AsHg2I (space group I-42d) was studied in HSE06+D3, where its volume per atom equals 33 A^3/atom. Ca2SnGeTe4 (space group Cmmm) was studied in r²SCAN+rVV10, where its incompressibility equals 46 GPa. A (001) slab of Ga2Mg6N (space group P4/mmm) was studied in r²SCAN, where its surface formation energy equals 0.9 J/m^2. Within r²SCAN, Cr4Ga (space group R-3m) is found to have an incompressibility of 110 GPa. Within r²SCAN, Ba2HgGe (space group Fm-3m) is found to have a rigidity modulus of 20 GPa and a tensile modulus of 50 GPa. Within r²SCAN, CrVO4 (space group Cmmm) is found to have an incompressibility of 250 GPa. Experimentally, CrVO4 (orthorhombic CrVO4-type (phase III), Cmcm) has a bulk modulus of 63 GPa (300 K, high-pressure powder XRD). Within HSE06 with independent particles, at long wavelengths, AgInTe4Zn2 (space group I-42m) (wavelength: 248) is found to have a n(0) (HSE06, IPA) of 2.75 and a Δn(ω→0) (IPA on HSE06 bands) of 0.006. ruthenium tetraphosphide (space group P41212) was studied in r²SCAN, where its magnetic moment per atom equals 0.0 μB/atom. BeCaI4 (space group Pnma) was studied in r²SCAN+rVV10, where its magnetic moment per atom equals 0.0 μB/atom. The (101) surface of BeSiS3 (space group P42/mnm) was studied in r²SCAN+rVV10, where its surface formation energy equals 0.4 J/m^2. Within G0W0@r²SCAN (with r²SCAN's spin-orbit coupling added), AlInMgS4 (space group I-4) is found to have a computed smallest direct gap from G0W0 with spin-orbit coupling of 4.46 eV and a computed energy of the minimum direct gap above Eg in G₀W₀ with SO coupling of 0.11 eV. Within r²SCAN+rVV10, from the Fermi surface, Al3Au2 (space group P-3m1) is found to have a mean free-carrier plasma frequency ωpl of 6.71 eV.